First-principles data

formula	space group	system	method	remark	result	measured
BC2As	Pmm2, #25	(100) plane strained biaxially by +2%	PBEsol	-	lattice constant a 2.915 Å; lattice constant b 2.997 Å; lattice constant c 4.346 Å; density 4.799 g/cm³; mean distance to the nearest neighbour 1.773 Å; shortest distance from B to its first shell of neighbours 1.717 Å	-
AuCuSnBi	P2/m	+1.6% uniaxial strain along [010]	PBE	-	lattice constant a 5.335 Å; lattice constant b 4.517 Å; lattice constant c 7.632 Å; density 10.62 g/cm³; mean distance to the nearest neighbour 2.750 Å; shortest distance from Au to its first shell of neighbours 2.667 Å	-
In5CuS4Se4	Cmm2, #35	under uniaxial strain of -4.5% in the [010] direction	r2SCAN	-	lattice constant a 7.974 Å; lattice constant b 7.829 Å; lattice constant c 11.62 Å; density 4.953 g/cm³; mean distance to the nearest neighbour 2.459 Å; shortest distance from In to its first shell of neighbours 2.448 Å	-
Na2PbGeO4	P-3m1	at 4 GPa	LDA	-	lattice constant a 3.264 Å; lattice constant c 12.73 Å; density 5.512 g/cm³; mean distance to the nearest neighbour 2.102 Å; mean distance from the Na site to its 2 nearest neighbours 2.089 Å	-
MgCaGe2Si2	R3m, #160	under uniaxial strain of -3% in the [1-100] direction	PBEsol	-	lattice constant a 3.766 Å; lattice constant c 29.73 Å; density 3.554 g/cm³; mean distance to the nearest neighbour 2.581 Å; shortest distance from Ge to its first shell of neighbours 2.444 Å; longest distance from Ge to its first shell of neighbours 2.471 Å	-
ordered CdS0.5Se0.5	Cm, #8	(100) plane strained biaxially by +1%	PBE	-	lattice constant a 15.65 Å; lattice constant b 4.323 Å; lattice constant c 10.29 Å; density 4.994 g/cm³; mean distance to the nearest neighbour 2.600 Å; shortest distance from Se to its first shell of neighbours 2.654 Å	-
GaInAsSb	P3m1, #156	-	PBE	-	lattice constant a 4.371 Å; lattice constant c 7.264 Å; density 5.267 g/cm³; mean distance to the nearest neighbour 2.656 Å; shortest distance from As to its first shell of neighbours 2.623 Å; longest distance from As to its first shell of neighbours 2.679 Å	-
Er-La-Ni compound ErLa15Ni13	Amm2, #38	-	PBE	-	lattice constant a 10.62 Å; lattice constant b 16.11 Å; lattice constant c 7.807 Å	-
manganese tin selenide MnSnSe3	R3, #146	FM ordering	PBE	-	lattice constant a 6.776 Å; lattice constant c 18.71 Å; density 5.499 g/cm³; mean distance to the nearest neighbour 2.589 Å	-
hafnium titanium niobium nitride HfTiNbN3	P-3m1, #164	under uniaxial strain of +1.5% in the [0001] direction	r2SCAN	-	lattice constant a 3.096 Å; lattice constant c 15.42 Å; density 9.372 g/cm³; mean distance to the nearest neighbour 2.182 Å; shortest distance from N to its first shell of neighbours 2.115 Å; longest distance from N to its first shell of neighbours 2.239 Å	-
marcasite-type FeSe2	Pnnm	-	PBE	-	lattice constant a 4.809 Å; lattice constant b 5.788 Å; lattice constant c 3.606 Å; density 7.075 g/cm³; mean distance to the nearest neighbour 2.372 Å; shortest distance from Se to its first shell of neighbours 2.372 Å	a = 4.8, b = 5.782, c = 3.583 Å (diffraction, on the paper's own axes), density = 7.07 g/cm³ (ferroselite, calculated from unit cell, X-ray density)
delta′-NbN	P63/mmc, #194	under uniaxial strain of +1% in the [0001] direction	PBEsol	-	lattice constant a 2.951 Å; lattice constant c 5.561 Å; density 8.466 g/cm³; mean distance to the nearest neighbour 2.199 Å; shortest distance from Nb to its first shell of neighbours 2.199 Å; longest distance from Nb to its first shell of neighbours 2.199 Å	unstrained NbN (hexagonal): density = 8.4 g/cm³; unstrained NbN (δ', hexagonal, P63/mmc): a = 2.965, c = 5.535 Å
platinum ruthenium nickel germanide Pt2RuNiGe4	Pm, #6	external pressure of 1.5 GPa	PBE	-	lattice constant a 5.537 Å; lattice constant b 3.622 Å; lattice constant c 6.191 Å; density 11.24 g/cm³; mean distance to the nearest neighbour 2.447 Å; mean distance from the Ru site to its 10 nearest neighbours 2.675 Å	-
potassium lithium niobium oxide KLiNb2O6	R3, #146	-	PBE	-	lattice constant a 5.357 Å; lattice constant c 18.80 Å; density 3.496 g/cm³; mean distance to the nearest neighbour 1.989 Å	-
zinc platinum fluoride ZnPtF6	R-3m, #166	-	PBEsol	doubtful	lattice constant a 9.293 Å; mean distance from the Zn site to its 12 nearest neighbours 2.826 Å	-
ordered Zr0.5Hf0.5O2	I-4m2, #119	-	PBEsol	-	lattice constant a 3.986 Å; lattice constant c 10.56 Å; density 6.602 g/cm³; mean distance to the nearest neighbour 2.057 Å; shortest distance from Hf to its first shell of neighbours 2.052 Å; longest distance from Hf to its first shell of neighbours 2.112 Å	-